compound; symmetry; system; functional; remark; result; expt.
MgRh2Ga; Fm-3m; -; hybrid DFT (HSE06); -; "electronic DOS in a window of about ±0.2 eV centered on the Fermi energy 0.219 states/eV per atom; mean magnitude of the group velocity on the Fermi surface 10.65 10⁵ m/s"; -
TiNi₂; Cmcm, orthorhombic; uniaxial ε_[010] = +2%, ε⊥ = 0; DFT-PBEsol; doubtful: the average over energy may be far from the value at the Fermi level itself, and can even change the other way; electronic DOS in a window of about ±0.2 eV centered on the Fermi energy 0.904 states/eV per atom; -
IrCu3Al2; Cmmm; -; vdW-DF3-opt2; -; electronic DOS in a window of about ±0.2 eV centered on the Fermi energy 0.444 states/eV per atom; -
iron monoaluminide; Imma, orthorhombic; (001) in-plane biaxial strain of +3%, no out-of-plane cell relaxation; DFT (LDA); -; "electronic DOS in a window of about ±0.2 eV centered on the Fermi energy 0.846 states/eV per atom; mean magnitude of the group velocity on the Fermi surface 2.840 10⁵ m/s; spin polarization near the Fermi level -47.25 %; largest on-site spin moment 1.941 Bohr magnetons"; unstrained FeAl (Pm-3m): ordered moment 0 μB (for Fe)
TaNi₃; Pm3̄n, cubic; -; DFT-PBEsol; -; electronic DOS in a window of about ±0.2 eV centered on the Fermi energy 0.906 states/eV per atom; -
LaMnFePb₂; I4̄m2, tetragonal; -; DFT-PBEsol; not the ground state; "electronic DOS in a window of about ±0.2 eV centered on the Fermi energy 1.018 states/eV per atom; spin polarization near the Fermi level -34.16 %; largest on-site spin moment 3.487 Bohr magnetons"; -
Ba₂InSi₃; Cm, monoclinic; in the unit cell of Ba₂InGa₃; HSEsol; -; electronic DOS in a window of about ±0.2 eV centered on the Fermi energy 0.404 states/eV per atom; -
YNi₂B₂; C2/c, monoclinic; -; DFT-PBEsol; -; electronic DOS in a window of about ±0.2 eV centered on the Fermi energy 0.466 states/eV per atom; -
vanadium ditelluride; R3m, rhombohedral; -; r2SCAN+rVV10+SOC; -; "electronic DOS in a window of about ±0.2 eV centered on the Fermi energy 0.215 states/eV per atom; largest on-site spin moment 1.255 Bohr magnetons; maximum magnitude of the site-projected orbital moment 0.010 Bohr magnetons"; -
Ti₂CoPb; F4̄3m, cubic; in the unit cell of Ti₂CoAl; DFT (LDA); -; "electronic DOS in a window of about ±0.2 eV centered on the Fermi energy 0.699 states/eV per atom; mean magnitude of the group velocity on the Fermi surface 1.570 10⁵ m/s; spin polarization near the Fermi level 2.92 %; largest on-site spin moment 1.650 Bohr magnetons"; -
RhCu₂Al₂; Cm, monoclinic; in the unit cell of AgCu₂Al₂; hybrid DFT (HSE06); -; electronic DOS in a window of about ±0.2 eV centered on the Fermi energy 0.259 states/eV per atom; -
HfTaNbCu; F4̄3m, cubic; -; OFR2; -; "electronic DOS in a window of about ±0.2 eV centered on the Fermi energy 0.811 states/eV per atom; mean magnitude of the group velocity on the Fermi surface 3.563 10⁵ m/s"; -
HfZnGa₂; P4/mmm, tetragonal; in the unit cell of TiZnGa₂; DFT-PBEsol; -; "electronic DOS in a window of about ±0.2 eV centered on the Fermi energy 0.230 states/eV per atom; mean magnitude of the group velocity on the Fermi surface 9.333 10⁵ m/s; directionally averaged bare plasma frequency 6.470 eV; unscreened plasma energy in the basal plane 6.338 eV; c-axis unscreened plasma energy 6.727 eV; mean ρ0 × λ over crystal directions 12.92 10⁻¹⁶ Ω m²"; -
TaCu; P6̄m2, hexagonal; in the unit cell of TaAl; HSE12s+SOC; -; "electronic DOS in a window of about ±0.2 eV centered on the Fermi energy 0.540 states/eV per atom; mean magnitude of the group velocity on the Fermi surface 4.863 10⁵ m/s"; -
Ru₂RhNi; P2/m, monoclinic; -; optB86b-vdW; doubtful: the average over energy may be far from the value at the Fermi level itself, and can even change the other way; electronic DOS in a window of about ±0.2 eV centered on the Fermi energy 1.372 states/eV per atom; -
In₂AuAg; Fm3̄m, cubic; in the unit cell of Mg₂AuAg; r2SCAN+SOC; -; electronic DOS in a window of about ±0.2 eV centered on the Fermi energy 0.411 states/eV per atom; -
BaZn₂GaGe; I4̄m2, tetragonal; -; LDA+SOC; -; electronic DOS in a window of about ±0.2 eV centered on the Fermi energy 0.419 states/eV per atom; -
Sr2BaIn; P4mm; -; DFT (r2SCAN); -; "electronic DOS in a window of about ±0.2 eV centered on the Fermi energy 0.747 states/eV per atom; mean magnitude of the group velocity on the Fermi surface 3.384 10⁵ m/s"; -
AlMo₄; I4/m, tetragonal; -; BLYP; -; electronic DOS in a window of about ±0.2 eV centered on the Fermi energy 0.618 states/eV per atom; -
MgYIr2Ge2; P-3m1; -; BLYP; -; electronic DOS in a window of about ±0.2 eV centered on the Fermi energy 0.465 states/eV per atom; -
HfTi₂Te₆; P3̄1m, trigonal; (0001) in-plane biaxial strain of -3%, no out-of-plane cell relaxation; rVV10; -; "electronic DOS in a window of about ±0.2 eV centered on the Fermi energy 0.499 states/eV per atom; mean biaxial stress (tension positive) -3.191 GPa"; -
ordered PbGe₀.₆Si₀.₄; R3m, rhombohedral; in the unit cell of Sn₅Ge₃Si₂; hybrid DFT (HSE06); doubtful; electronic DOS in a window of about ±0.2 eV centered on the Fermi energy 0.344 states/eV per atom; -
LaFeCo2; R-3m; -; DFT (r2SCAN); -; "electronic DOS in a window of about ±0.2 eV centered on the Fermi energy 0.767 states/eV per atom; mean magnitude of the group velocity on the Fermi surface 2.966 10⁵ m/s; spin polarization near the Fermi level -40.80 %; largest on-site spin moment 2.694 Bohr magnetons"; -
ditungsten nitride; Pnnm, orthorhombic; in the unit cell of Nb₂N; OFR2; -; electronic DOS in a window of about ±0.2 eV centered on the Fermi energy 0.565 states/eV per atom; -
Sr₆AuN; C2/m, monoclinic; -; MS-B86bl; -; electronic DOS in a window of about ±0.2 eV centered on the Fermi energy 0.720 states/eV per atom; -
α-iron disilicide; -; uniaxially strained by +2% along [001]; hybrid DFT (HSE06); -; "electronic DOS in a window of about ±0.2 eV centered on the Fermi energy 0.296 states/eV per atom; mean magnitude of the group velocity on the Fermi surface 3.062 10⁵ m/s; strain energy 6.906 meV/atom; axial stress under uniaxial loading (tensile positive) 9.328 GPa"; -
Mg₂PdNi; P4/mmm, tetragonal; -; DFT (r2SCAN); -; electronic DOS in a window of about ±0.2 eV centered on the Fermi energy 0.349 states/eV per atom; -
ZrVNiSi₃; Amm2, orthorhombic; -; HSEsol; -; electronic DOS in a window of about ±0.2 eV centered on the Fermi energy 0.332 states/eV per atom; -
Ca₂YCu₃; P4/mmm, tetragonal; -; MS-B86bl; -; electronic DOS in a window of about ±0.2 eV centered on the Fermi energy 0.712 states/eV per atom; -
TaTi₂S₅Se; P3m1, trigonal; -; r2SCAN+D3(BJ); -; "electronic DOS in a window of about ±0.2 eV centered on the Fermi energy 0.381 states/eV per atom; VRH shear modulus G 27.80 GPa; E_VRH 69.87 GPa; stiffness matrix element C11 175.2 GPa; stiffness matrix element C12 56.60 GPa; stiffness matrix element C13 9.32 GPa"; -
AgAl₇; P1̄, triclinic; -; DFT-PBEsol; -; electronic DOS in a window of about ±0.2 eV centered on the Fermi energy 0.348 states/eV per atom; -
ZrIr₂; Cmmm, orthorhombic; -; DFT (r2SCAN); -; electronic DOS in a window of about ±0.2 eV centered on the Fermi energy 0.562 states/eV per atom; -